First-principles data

Task: estimate the r2SCAN meta-GGA result for MgHfTiO5 (space group Cmc21) (remark: doubtful: two programs disagree under PBEsol).
Answer: extinction coefficient at 193 nm 0.641

Q: What does HSE06+D3 give for Ti2HgCl4 (titanium mercury chloride) (space group #12)?
A: The calculated widest gap near the Fermi level is 0.598 eV and the calculated gap between filled and empty levels is 0.598 eV.

Q: What does r2SCAN+rVV10 give for the (100) surface of ScNiC2 (space group P4/nmm) (5.0 Å film)?
A: The surface energy is 2.5 J/m2.

Q: What does HSE06 hybrid DFT give for HgZnS2 (mercury zinc sulfide) (space group #33)?
A: The calculated widest gap near the Fermi level is 1.722 eV and the calculated gap between filled and empty levels is 1.722 eV.

Task: estimate the HSE06 hybrid DFT result for a neutral Cd antisite on the Sn site in Ag2CdSnSe4 (silver cadmium tin selenide) (space group #6) (relative to the pure elements, supercell of 32 atoms) (remark: doubtful: it includes the strain energy of another functional's geometry).
Answer: formation energy 0.6 eV

Task: estimate the DFT-LDA result for intermetallic PtNi2Ga(100) (space group #119) (film thickness 3.7 Å) (remark: doubtful: it includes the strain energy of another functional's geometry).
Answer: surface energy 2.3 J/m2

Task: estimate the DFT (PBEsol) result for intermetallic Nb5Al3(101) (space group #140) (film thickness 6.8 Å).
Answer: surface energy 2.3 J/m2

Q: What does DFT (PBEsol) give for Sn3SiO8 (space group #71)?
A: The mean distance from Sn to its 6 nearest neighbours is 2.059 Å.

Task: estimate the HSE06 hybrid DFT result for the (010) surface of Cd2OS (space group Cm) (3.9 Å film).
Answer: ionization potential 6.7 eV

Task: estimate the revM11 result for a neutral Ta vacancy defect in LiSr3TaO6 (lithium strontium tantalum oxide) (space group #167) (44-atom host supercell) (remark: doubtful).
Answer: calculated widest gap near the Fermi level 5.647 eV

Q: What does DFT (PBEsol) give for 6H-BaRuO3 (space group P63/mmc)?
A: The formation energy is -1.9 eV/atom.

Q: What does BLYP give for Cs3Li2Br5 (cesium lithium bromide) (space group #44)?
A: The calculated widest gap near the Fermi level is 4.420 eV and the calculated gap between filled and empty levels is 4.420 eV.

Task: estimate the r2SCAN meta-GGA result for TaTi9Rh6 (space group P4/mmm) (middle pair).
Answer: shortest distance between the two Ta atoms 4.359 Å

Q: What does r2SCAN meta-GGA give for AlGa2P2Sb (space group #8) (remark: doubtful)?
A: The hole mass (harmonic mean over directions) is 0.214 m_e.

Q: What does r2SCAN meta-GGA give for the (0001) facet of KCaBr3 (potassium calcium bromide) (space group #148) (film thickness 14.3 Å)?
A: The surface energy is 0.1 J/m2.

Task: estimate the r2SCAN+rVV10 result for the neutral Al self-interstitial in Al2In2PAs3 (space group #38) (relative to the pure elements, supercell of 32 atoms) (remark: doubtful: it includes the strain energy of another functional's geometry).
Answer: formation energy 3.7 eV

Task: estimate the DFT (PBEsol) result for a Ru-for-Rh substitution in Al2PtRhFe2Ti2 (space group #115) (1/4 substitution) (remark: doubtful: the cells may be in different spin or electronic states, so their differences needn't come from the stated change).
Answer: density of states within about 0.4 eV of the Fermi level 0.416 states/eV per atom, spin polarisation near the Fermi level 7.81 %, net spin moment of the cell 0.503 μB and largest spin moment on one atom 0.672 μB

Q: What does PET-OMat-S (machine-learned potential) give for AgCuAl2Se4 (space group I-42m)?
A: The bulk modulus is 59 GPa.

Task: estimate the DFT-LDA result for the (100) facet of Cd2SnO4 (cadmium tin oxide) (space group #12) (film thickness 10.0 Å).
Answer: ionization potential 6.9 eV

Q: What does PET-OMat-S (machine-learned potential) give for Sc4PAsBiSb (space group Imma)?
A: The transverse speed of sound in a polycrystal is 2.563 km/s and the elastic Debye temperature is 299.4 K.

Q: What does r2SCAN meta-GGA give for YInSnBr6 (yttrium indium tin bromide) (space group #149)?
A: The formation energy is -1.5 eV/atom.

Task: estimate the DFT-LDA result for NiAs-type CoSb(11-20) (film thickness 9.6 Å) (remark: doubtful: it includes the strain energy of another functional's geometry).
Answer: surface energy 1.7 J/m2

Task: estimate the r2SCAN meta-GGA result for Mg2GeSiN4(110) (space group #31) (film thickness 8.4 Å).
Answer: surface energy 1.7 J/m2

Q: What does vdW-DF-C09 give for a Li-for-Mg substitution in intermetallic Mg2Pt9Ag (space group #123) (1/4 substitution) (remark: doubtful: it includes the strain energy of another functional's geometry)?
A: The substitution energy is 0.9 eV.

Q: What does r2SCAN+rVV10 give for a Ge-for-Al substitution in AlSb (aluminum antimonide) (1/27 substitution) (remark: doubtful)?
A: The net spin moment of the cell is 0.250 μB and the largest spin moment on one atom is 0.030 μB.

Task: estimate the DFT (PBEsol) result for a neutral Ge vacancy defect (site 5 of 10) in Ge10Si5C (space group #1) (relative to the pure elements, supercell of 32 atoms) (remark: doubtful: it relaxed to a cell whose proportions differ from the given one's by over 8%).
Answer: formation energy 2.3 eV

Q: What does rMS-RPBEl give for the (110) facet of LiMgPtSb (lithium magnesium platinum antimonide) (space group #216) (film thickness 9.1 Å)?
A: The work function is 2.4 eV.

Task: estimate the HSE06 hybrid DFT result for the (100) surface of UIr2Si2 (space group P4/nmm) (4.1 Å film) (remark: not the ground state).
Answer: magnetic moment 0.4 μB/atom

Task: estimate the DFT (PBEsol) result for intermetallic Co5Pd(10-10) (space group #164) (film thickness 13.1 Å).
Answer: magnetic moment 1.5 μB/atom

Task: estimate the HSE06 hybrid DFT result for a neutral S vacancy (4-fold site) in SrCo6S8 (space group R-3) (30-atom cell) (remark: doubtful: the average over energy may be far from the value at the Fermi level itself, and can even change the other way).
Answer: density of states within about 0.4 eV of the Fermi level 0.281 states/eV per atom

Task: estimate the PBE0 result for a Ru-for-S substitution in GaS (gallium sulfide) (space group #166) (1/14 substitution) (remark: doubtful).
Answer: calculated widest gap near the Fermi level 1.899 eV
When GaS (3-layer polytype, R-3m) is measured, the band gap is 2.55 eV (film, room-temperature photoluminescence).

Q: What does DFT (PBEsol) give for the (110) surface of CuAu5Sn4 (space group I4) (17.8 Å film)?
A: The density of states within about 0.2 eV of the Fermi level is 0.410 states/eV per atom.